Relaxed structures from a DFT study of InGaZnO4 (R3m) with Pb on 25% of the Zn sites (3.1×10²¹ cm⁻³); crystal with Ga and Zn in separate layers, periodic array of neutral dopants, at the undoped r2SCAN lattice

They can include metastable forms, forms that only their symmetry keeps from distorting, and reference structures, such as a clean host or a free molecule. Many lattices were held, and may come from another functional.

A doped cell (4 Ga, 4 In, 16 O, 1 Pb and 3 Zn atoms), relaxed in r2SCAN on the undoped crystal's lattice:
28
Lattice="-3.3106 5.7342 0 6.6213 0 0 0 -3.8228 -8.5883" pbc="T T T"
O 0 -1.919 -8.042
O 3.311 -1.721 -7.92
O -1.855 0.833 -7.91
O 1.855 0.833 -7.91
O 0 1.898 -6.189
Ga 0 -1.921 -6.075
Ga 3.311 -1.913 -6.012
O 1.632 -0.982 -5.956
O 4.989 -0.982 -5.956
Ga -1.667 0.938 -6.011
Ga 1.667 0.938 -6.011
O 3.311 1.933 -5.945
O -1.568 0.999 -4.123
O 1.568 0.999 -4.123
O 0 3.72 -4.122
O 3.311 3.822 -4.109
In 1.636 -0.971 -3.169
In 4.986 -0.971 -3.169
In 3.311 1.932 -3.175
In 0 1.908 -2.958
O 3.311 0.001 -2.377
O 0 -0.029 -1.985
O -1.679 2.877 -1.986
O 1.679 2.877 -1.986
Pb 3.311 -0.028 -0.104
Zn 0 -0.009 -0.046
Zn 1.663 2.858 -0.044
Zn 4.959 2.858 -0.044
